cubic MgO2 by HISS => calculated min. direct gap 7.937 eV; vs expt.: MgO2 (Pa-3): optical gap = 4.41 eV (nanostructure, UV-Vis absorption)
Ti4SbN2S (11-20) in P-6m2, hexagonal, 7.9 Å film by BLYP (remark: doubtful: it includes the strain energy of another functional's geometry) => surface energy σ 1.1 J/m2
Ni3Nb2Si Laves phase by r2SCAN meta-GGA => density of states within about 0.4 eV of the Fermi energy 1.219 states/eV per atom
CrSb3S8 in R-3m, rhombohedral, nanosheet, 1 layer by HSE03 => net magnetic moment μ 0.1 μB per atom
ScSe2, zirconium dopant on a scandium site (Zr_Sc) in a sheet, 1 in 12 by DFT (PBEsol) => net μ_spin per cell 1 μ_B, highest spin magnetic moment among all atomic sites 0.322 μ_B
In3AuNi2Y3 in P31m, trigonal, lanthanum dopant on an yttrium site (La_Y), 1 in 9 by DFT (PBEsol) => density of states within about 0.4 eV of the Fermi energy 0.619 states/eV per atom
Sn2CuS4 in Fd-3m, cubic by r2SCAN meta-GGA => unit-cell parameter a 10.59 Å
Au2InSb (110) in P4/mmm, tetragonal, 5.6 Å film by MS-B86bl (remark: doubtful) => density of states within about 0.2 eV of the Fermi energy 0.427 states/eV per atom
Ca2FeN2 in C2/m, (001) surface, 16.9 Å film by r2SCAN meta-GGA (remark: not the ground state) => E_vac − E_VBM 1.4 eV
BiSnIn3 in P21/m, monoclinic by HSE06 hybrid DFT (remark: doubtful: it includes the strain energy of another functional's geometry) => formation energy 0.0 eV/atom
OsBaF6 in R-3m, rhombohedral, lead dopant on a barium site (Pb_Ba), 1 in 4 by DFT (PBEsol) => calculated widest gap in the density of states around E_F 1.916 eV, calculated highest occupied to lowest unoccupied eigenvalue gap 0.000 eV
Ni3PtSc4 in R-3m, rhombohedral by DFT (PBEsol) => mean atomic volume 16 A^3/atom
Hf2ZrNbN4 in Pmm2, neutral Nb-on-Zr antisite, 32-atom cell, from the pure elements by DFT (PBEsol) => formation energy E_f 1.4 eV
WNiCa2O6 in P21/c, monoclinic by r2SCAN+rVV10 => highest spin magnetic moment among all atomic sites 1.681 μ_B; vs expt.: ordered moment = 1.94 μB (for Ni, 10 K, neutron powder diffraction)
ordered Cs0.5K0.5NaTe in P-3m1, trigonal by r2SCAN meta-GGA => mean atomic volume 38 A^3/atom
PdTiP (001) in Pnma, orthorhombic, 7.3 Å film by r2SCAN meta-GGA => work function 3.8 eV
β-Zn2V2O7 in C2/m by PET-OMAD-S (machine-learned potential) => mean atomic volume 12 A^3/atom; vs expt.: volume = 12.71 Å³/atom (diffraction)
Mo2Nb2O11 in R-3m, rhombohedral, nanosheet, 1 layer by MS2 => electron effective mass m* 0.59 m₀
monoclinic GaTe in C2/m, monoclinic, mercury dopant on a gallium site (Hg_Ga) (site 1 of 3), 5.56% Hg by HSE06+D3(BJ) => calculated widest gap in the density of states around E_F 1.171 eV, calculated highest occupied to lowest unoccupied eigenvalue gap 0.000 eV; vs expt.: undoped GaTe (monoclinic layered, C2/m): band gap = 1.66 eV (photoluminescence)
WC-type MoC, cobalt dopant on a molybdenum site (Co_Mo), 1 in 18 by PBEsol+DMFT => largest persistent d-electron local moment in the paramagnet 0.198 μ_B, maximum equal-time d-shell moment 1.706 μ_B
GaPd2La (10-10) in P63/mmc, hexagonal, 11.4 Å film by HSE06 hybrid DFT => calculated bandgap energy 0.0 eV
ordered Mg0.25Cd0.75B2 in P6/mmm, hexagonal by LAK => density of states within about 0.4 eV of the Fermi energy 0.201 states/eV per atom
GaMg2 (0001) in P63/mmc, hexagonal, 14.4 Å film by HSE06 hybrid DFT => calculated bandgap energy 0.0 eV
ZrMoCN in P3, Sn substituting for Zr (3-fold site), 1 in 9 by revTPSS (remark: doubtful: it includes the strain energy of another functional's geometry) => energy of substitution 2.8 eV